Within DFT-PBEsol, HgPb5Se6 (space group C2/m) is found to have a formation energy of -0.45 eV/atom.

As measured, UNa4O5 (I4/m) has a formation enthalpy of -2457 kJ/mol (298.15 K, assessed value quoted from a thermodynamic review). UNa4O5 (space group I4/m) was studied in r2SCAN+rVV10, where its formation energy equals -2.55 eV/atom.

Au replacing Ru in AlNiRuTi (space group Pmmm) (1 out of 8) was studied in r2SCAN+rVV10, where its N(E) within ~0.4 eV of EF equals 0.671 states/eV per atom.

Sn replacing Sb in AlHf4C2Sb (space group P-6m2) (1 out of 4) was studied in DFT-PBEsol, where its N(E) within ~0.4 eV of EF equals 0.356 states/eV per atom.

Within r2SCAN+SOC, Mg2Y3Ag (space group P4/mmm) is found to have a N(E) within ~0.2 eV of EF of 0.891 states/eV per atom.

Within PET-OMAD-S (machine-learned potential), Sn substituting for Si in Ti3SiN2 (space group P63/mmc) (1 in 8) is found to have a substitution energy E_sub of 0.97 eV.

The (11-20) surface of InAuSb (space group P3m1) (12.2 Å thick) was studied in DFT-HSE06 (remark: doubtful: it includes the strain energy of another functional's geometry), where its E_surf equals 0.49 J/m^2.

Si replacing P in epsilon-oxovanadium(V) phosphate (space group Cc) (1 out of 4) was studied in DFT-r2SCAN, where its total spin magnetic moment of the cell equals 0.999 Bohr magnetons and its maximum local spin moment equals 0.115 Bohr magnetons.

Zn3MgS2Se2 (space group Pmm2) was studied in DFT-PBEsol, where its hole effective mass mh* harmonically averaged over directions equals 0.398 m_0.

F replacing O (site 2 of 3) in Ru2O5 (space group C2/c) (1 out of 20) was studied in r2SCAN+D3(BJ), where its substitution energy E_sub equals -1.45 eV.

Bi2SbTe4 (space group Imma) was studied in MACE-MPA-0 (machine-learned potential), where its bulk modulus equals 32 GPa.

Within PBEsol+DMFT, Pd replacing Si in FeSi-type ruthenium monosilicide (space group P2_13) (25% Pd-doped) is found to have a max. long-lived d moment (PM state) of 0.180 Bohr magnetons and a maximum instantaneous local moment of a d shell of 1.495 Bohr magnetons.

Within DFT-PBEsol, the (11-20) surface of AlCuMg2 (space group P6_3/mmc) (10.9 Å thick) is found to have a N(E) within ~0.2 eV of EF of 0.350 states/eV per atom.

Within DFT-PBEsol, the (001) surface of Bi2NiO6 (space group P4_2/mnm) (9.8 Å thick) is found to have a magnetization M of 0.04 μB per atom.

Within DFT-r2SCAN, Zr5O8 (space group R-3m) is found to have a theoretical VBM–CBM gap of 0.00 eV.

Pb replacing Ga (next to 6 Ga and 6 V) in Ga2MnV3C2 (space group P3m1) (25% Pb-doped) was studied in BEEF-vdW, where its N(E) within ~0.4 eV of EF equals 0.702 states/eV per atom, its spin polarization near EF equals 3.07 %, its total spin magnetic moment of the cell equals 3.601 Bohr magnetons and its maximum local spin moment equals 1.873 Bohr magnetons.

The (110) surface of Sn4Pb2S3Se3 (space group P2/m) (3.6 Å thick) was studied in vdW-DF2 (remark: doubtful: it includes the strain energy of another functional's geometry), where its E_surf equals 0.38 J/m^2.

P replacing N in Sr2N2I (space group C2/c) (1 out of 12) was studied in DFT-r2SCAN, where its substitution energy E_sub equals 0.04 eV.

Within DFT-HSE06, Zn4La2MgSi3 (space group P-4m2) is found to have a N(E) within ~0.4 eV of EF of 0.247 states/eV per atom, a Hill-averaged shear modulus GH of 54.01 GPa, a Hill Young's modulus EH of 131.8 GPa, a C11 of 143.9 GPa, a C12 of 39.40 GPa and a C13 of 51.58 GPa.

Rh5NiMg5P (space group C2/m) (near pair) was studied in DFT-PBEsol, where its N(E) within ~0.4 eV of EF equals 0.331 states/eV per atom and its pair binding energy (negative = bound) equals 0.095 eV.

A two-dimensional structure of LaFAt2 (space group R3m) (2L) was studied in r2SCAN+D3(BJ) (remark: doubtful: the result may have an error that comes from the set-up or the analysis), where its CBM depth below vacuum equals 3.52 eV.

Ir substituting for As in Cu3AsS4 (space group I-42m) (1 in 4) was studied in DFT-r2SCAN, where its a equals 5.253 Å, its c equals 10.44 Å, its average bond length at the dopant site (4 nearest neighbors) equals 2.243 Å and its relative change in mean atomic volume equals -0.559 %.

Within DFT-PBEsol, In replacing Cu in stannite copper cadmium germanium selenide (1 out of 8) is found to have a theoretical electronic gap between occupied and empty levels of 0.000 eV.

Ti5As2S (space group Pbam) was studied in DFT-PBEsol, where its N(E) within ~0.4 eV of EF equals 0.763 states/eV per atom.

Li replacing Ti (6-fold site) in α-Ti3C2Si (16.7% Li-doped) was studied in DFT-PBEsol, where its N(E) within ~0.4 eV of EF equals 0.334 states/eV per atom.

Sn2CaTe3 (space group P-3m1) was studied in DFT-HSE06, where its a equals 4.513 Å, its c equals 11.11 Å, its ρ equals 5.597 g/cm3, its avg. NN distance rNN equals 3.191 Å and its closest atom–atom distance equals 3.184 Å.

LaYNiCu (space group F-43m) was studied in PET-OMat-S (machine-learned potential) (remark: without LO-TO splitting), where its highest-frequency Γ mode without LO–TO splitting equals 131 cm^-1.

Within WC, the (001) surface of Pd4BaGe4 (space group I4/m) (4.8 Å thick) (remark: doubtful: it includes the strain energy of another functional's geometry) is found to have an E_surf of 0.75 J/m^2.

Within DFT (LDA), tetragonal GeP (space group I4mm) is found to have a N(E) within ~0.4 eV of EF of 0.256 states/eV per atom.

Within PBEsol+D3(BJ)-ATM, the (101) surface of U2N2Te (space group I4/mmm) (11.0 Å thick) is found to have a N(E) within ~0.2 eV of EF of 1.654 states/eV per atom, a spin polarization near EF of 97.77 % and a maximum local spin moment of 1.496 Bohr magnetons.

Within DFT-r2SCAN, Ti substituting for Hf (7-fold site) in Hf5AgSn3 (space group P63/mcm) (1 in 20) is found to have an a of 8.612 Å, a c of 5.854 Å, an average bond length at the dopant site (7 nearest neighbors) of 2.874 Å and a relative change in mean atomic volume of -0.564 %.

A neutral S vacancy (site 2 of 2) in Hf3S4Te2 (space group P-3m1) (36-atom cell, from the pure elements) was studied in HSE06+D3(BJ) (remark: doubtful: it includes the strain energy of another functional's geometry), where its formation energy E_f equals 5.15 eV.